Computed values

| compound | symmetry | system | observed | functional | remark | result |
|---|---|---|---|---|---|---|
| monoclinic Hf<sub>3</sub>Zr<sub>13</sub>W<sub>2</sub>P<sub>18</sub> | #5 | near configuration | - | r²SCAN | - | lattice parameter along the a axis 12.33 Å; unit cell dimension b 11.13 Å; lattice constant c 10.47 Å; shortest W–W distance 2.858 Å |
| tetragonal PtPd<sub>6</sub>Ag | #123 | neutral Pt<sub>Pd</sub> (next to 2 Ag, 8 Pd and 2 Pt), relative to the pure elements, supercell of 32 atoms | - | r²SCAN+SOC | doubtful: it includes the strain energy of another functional's geometry | formation energy 0.0 eV |
| monoclinic Ni<sub>4</sub>Au<sub>2</sub>Si<sub>7</sub> (001) | #12 | 7.5 Å thick | - | PET-OMAD-S (machine-learned potential) | - | surface energy σ 1.9 J/m2 |
| triclinic Pb<sub>5</sub>Sn<sub>2</sub>Se<sub>7</sub> | #2 | In<sub>Sn</sub>, substituted fraction x = 1/4 | - | LDA | doubtful: it includes the strain energy of another functional's geometry | substitution energy E<sub>sub</sub> 0.2 eV |
| tetragonal MoGaO<sub>4</sub> (110) | #109 | 9.2 Å thick | - | MS-PBEl | doubtful: it includes the strain energy of another functional's geometry | surface energy σ 0.7 J/m2 |
| monoclinic MgTa<sub>2</sub>O<sub>6</sub> | #12 | - | MgTa2O6 (P42/mnm): band gap = 4.28 eV (absorption edge in optical transmission) | evGW@r²SCAN | - | calculated band gap 7.4 eV |
| monoclinic Sr<sub>2</sub>Ru<sub>3</sub>O<sub>8</sub> | #12 | - | - | PBEsol | doubtful | E<sub>form</sub> -1.6 eV/atom |
| monoclinic In<sub>6</sub>GaAs<sub>6</sub>Sb | #8 | Si<sub>As</sub> (site 2 of 6), substituted fraction x = 1/18 | - | HSE06 | doubtful | substitution energy E<sub>sub</sub> 1.9 eV |